Q: What does PBEsol give for the (0 1 0) surface of IrIn2 [Fddd] (d_slab = 10.0 Å) (remark: doubtful: it includes the strain energy of another functional's geometry)?
A: The γ_surf is 1.23 J/m².

Q: What does PBE+D3(BJ) give for W2S3Te [Pmn2_1]?
A: The ΔEf is -0.72 eV atom⁻¹.

Task: estimate the PBE result for θ-TaN [P-6m2].
Answer: cell volume per atom 10.9 Å3/atom
In the lab, TaN (P-6m2) shows a volume of 10.78 Å³/atom (diffraction).

Q: What does PBE give for F substituting for O (site 3 of 5) in In2PO5 [P-1] (1 in 20)?
A: The substitution energy E_sub is 0.82 eV.

Q: What does PBEsol give for a neutral Mg-on-Zn antisite in MgCd2ZnO4 [Pm] (32-atom cell)?
A: The average outward displacement of the defect's nearest neighbors is -0.004 Å and the max. displacement of host atoms is 0.022 Å.

Q: What does PBE+D3(BJ) give for Zn substituting for Ga in InGaS2 [P-3m1] (under +0.75% of biaxial strain in the (0001) plane, 12.5% Zn)?
A: The unit cell dimension a is 3.751 Å, the lattice parameter c is 15.61 Å, the average of the 4 shortest interatomic distances from the doping site is 2.429 Å and the per-atom volume change ΔV/V0 is -1.215 %.

Task: estimate the PBE+D3(BJ) result for the (1 0 0) surface of GeSiO4 [Pmn2_1] (d_slab = 5.6 Å).
Answer: electron affinity χ 5.39 eV

Task: estimate the r²SCAN+rVV10 result for a neutral manganese vacancy defect in manganese(II) pyrovanadate [C2/m] (supercell of 33 atoms).
Answer: total spin moment ms of the cell 23 Bohr magnetons and maximum atom-resolved spin moment 3.818 Bohr magnetons

Task: estimate the PBEsol result for KNa2CoF6 [Fm-3m] (remark: doubtful).
Answer: density of states within about 0.4 eV of the Fermi energy 0.448 states/eV per atom and DOS spin polarization near EF -75.51 %

Q: What does PBEsol give for the (11-20) surface of NaGdSSe [R3m] (6.1 Å film)?
A: The electron affinity χ is 3.57 eV.

Task: estimate the SevenNet-l3i5 (machine-learned potential) result for cadmium on the gallium site in Ga2S2Te [I4_1md] (substitution level 1/12).
Answer: substitution energy E_sub 0.51 eV

Q: What does PBEsol give for N substituting for C (site 1 of 3) in Si3C [P3m1] (16.7% N)?
A: The unit cell dimension a is 3.415 Å, the lattice parameter c is 17.72 Å, the average of the 4 shortest interatomic distances from the doping site is 1.963 Å and the per-atom volume change ΔV/V0 is 0.806 %.

Task: estimate the PBE result for the neutral germanium self-interstitial in Ge3C [P3m1] (supercell of 32 atoms).
Answer: density of states within about 0.4 eV of the Fermi energy 0.204 states/eV per atom

Task: estimate the r²SCAN+D3(BJ)-ATM result for the (11-20) surface of Sc3AlN4 [R-3m] (d_slab = 6.2 Å).
Answer: γ_surf 2.87 J/m²

Task: estimate the optB88-vdW result for neutral antisite tungsten on the sulfur sublattice (site 2 of 3) in WMoS3Se [P3m1] (supercell of 24 atoms).
Answer: total spin moment ms of the cell 2 Bohr magnetons and maximum atom-resolved spin moment 1.300 Bohr magnetons

Q: What does HSE06@PBE give for the (11-20) surface of Cd2ZnTe3 [P3m1] (d_slab = 6.9 Å)?
A: The calculated E_gap is 2.21 eV.

Task: estimate the PBE result for a neutral potassium vacancy defect in K2MnV2O7 [P-42_1m] (24-atom supercell, elemental reference states) (remark: doubtful: it includes the strain energy of another functional's geometry).
Answer: formation energy E_f 3.08 eV

Task: estimate the PET-OMAD-S (machine-learned potential) result for a neutral tin vacancy defect in Au5Sn [R32] (24-site supercell, μ_Sn at the Sn-rich limit).
Answer: formation energy E_f 1.13 eV

Q: What does PET-OMAD-S (machine-learned potential) give for a neutral Zn-on-Hg antisite (next to 4 S) in Hg2Zn3S4Se [Cm] (30-atom cell, from the pure elements)?
A: The formation energy E_f is -1.35 eV.

Task: estimate the PBEsol result for HfNi2Si2 [I4/mmm].
Answer: unit cell dimension a 3.711 Å, lattice parameter c 9.604 Å, calculated density 8.840 g/cm^3, ⟨dNN⟩ 2.365 Å and min. internuclear distance 2.240 Å

Task: estimate the PET-OMat-S (machine-learned potential) result for Ti3CrMo2N6 [P-6].
Answer: GH 125.4 GPa, E_VRH 323.8 GPa, elastic constant C11 408.9 GPa, elastic constant C12 207.8 GPa, elastic constant C13 131.3 GPa and elastic constant C33 573.3 GPa

Q: What does PET-OMAD-S+D3(BJ) (machine-learned potential) give for the (0 1 0) surface of Na2AgIn3S6 [C2/m] (d_slab = 5.7 Å)?
A: The γ_surf is 0.92 J/m².

Task: estimate the PET-OMAD-S (machine-learned potential) result for the (0 1 0) surface of zirconium titanate [P2_12_12] (d_slab = 12.8 Å).
Answer: γ_surf 1.21 J/m²

Q: What does PBE give for YSc2AlN4 [P2/m]?
A: The ΔEf is -1.51 eV atom⁻¹.